Within DFT-PBEsol, Ta4Pt5Zn [P4/mmm] is found to have a ΔHf of -0.66 eV/atom.
The (001) surface of Rh4Pd [Immm] (13.5 Å film) was studied in DFT-r2SCAN, where its density of states N(E) averaged over approximately EF ± 0.2 eV equals 1.641 states/eV per atom.
Experimentally, Zr3O (R-3c) has a volume of 17.83 Å³/atom (diffraction). Zr3O [R-3c] was studied in DFT-r2SCAN, where its cell volume per atom equals 18.0 Å^3/atom.
YZrAs [P4/nmm] was studied in PET-OMAD-S (machine-learned potential), where its Hill-averaged shear modulus GH equals 53.25 GPa, its aggregate Young's modulus Y (VRH) equals 133.8 GPa, its C11 equals 139.7 GPa, its C12 equals 83.23 GPa, its C13 equals 50.82 GPa and its C33 equals 175.8 GPa.